DFT results

According to HSE06+D3(BJ), Sn2GeS2Se4 (P3m1, trigonal) has a volume of 23 Å³ per atom. According to HSE, BaLaIr2Ge2 (P4mm, tetragonal) (remark: doubtful: it relaxed to a cell whose proportions differ from the given one's by over 8%) has a volume of 26 Å³ per atom. According to HSE, HgInGaTe4 (I-4, tetragonal) has a formation energy of -0.4 eV per atom. According to HSE, t-HfO2 ((110) in-plane biaxial strain of -1.5%) has a theoretical band gap of 6.4 eV. Experiment gives unstrained HfO2 (amorphous) a band gap of 5.7 eV (electron energy loss spectroscopy). According to GGA-PBEsol, SnGe7Si4 (P1, triclinic) ((001) in-plane biaxial strain of +1.6%) (remark: without LO-TO splitting) has a highest zone-center phonon frequency of 447 cm⁻¹. According to LDA, 1T-VTe2 (P-3m1, trigonal) has a density of states within about 0.4 eV of the Fermi level of 0.946 states/eV per atom, a spin polarisation near the Fermi level of 30.54 % and a largest spin moment on one atom of 0.822 μB. According to HSE, NaLi2P (R3m, rhombohedral) has a theoretical smallest direct gap of 1.220 eV. At the r²SCAN level, ScIn2AuO6 (P-1, triclinic) shows a mean electron effective mass of 1.06 electron masses. According to r²SCAN, Mg3Zn2STe4 (Cm, monoclinic) has a mean electron effective mass of 0.18 electron masses. According to HISS, HfVBr6 (P-31m, trigonal) has a net magnetic moment of 0.0 μB per atom. At the PBEsol+SOC level, YZrFeAl3 (R3m, rhombohedral) shows a net magnetic moment of 0.3 μB per atom. At the WC level, Mg2CdHgTe4 (P3m1, trigonal) shows a volume of 34 Å³ per atom. According to PET-OMAD-S (machine-learned potential), HfPd2Cu (P4/mmm, tetragonal) has an elastic constant C44 of 51.25 GPa, a Poisson's ratio (Hill average) of 0.354, a longitudinal speed of sound in a polycrystal of 4.286 km/s, a transverse speed of sound in a polycrystal of 2.037 km/s and an elastic Debye temperature of 276.2 K. According to r²SCAN, Cd3ZnSTe3 (P3m1, trigonal) has a formation energy of -0.6 eV per atom. According to PET-OMAD-S (machine-learned potential), wurtzite BP (P63mc) has a volume of 12 Å³ per atom. In the lab, BP (F-43m) shows a volume of 11.77 Å³/atom (diffraction). At the EAM (force field) level, TiAl3-type TaPt3 (remark: without LO-TO splitting) shows a highest zone-center phonon frequency of 149 cm⁻¹. According to HSE, Ta2NbC2N (Cm) has a theoretical band gap of 0.0 eV. According to GGA-PBEsol, Y2AuIn (P4/mmm, tetragonal) has a lowest optical phonon at the zone centre (negative if imaginary) of 69.25 cm⁻¹. According to HSE, Zr2C (C2/m, monoclinic) has a density of states within about 0.4 eV of the Fermi level of 0.451 states/eV per atom. According to GGA-PBEsol, ZnSn2 (C2/m, monoclinic) has a bulk modulus of 56 GPa. According to HSE, Pd5PtGe3 (Amm2, orthorhombic) has a formation energy of -0.7 eV per atom. At the LDA level, LaPd2Ga (P63/mmc, hexagonal) (fixed ScPd2Ga cell) shows a density of states within about 0.2 eV of the Fermi level of 0.445 states/eV per atom. At the TASK level, PbHg2MgTe4 (I-4, tetragonal) (fixed CdHg2MgTe4 cell) shows a theoretical smallest direct gap of 1.894 eV. According to mBEEF, WRuIrCo (Pmmm, orthorhombic) has a formation energy of -0.1 eV per atom.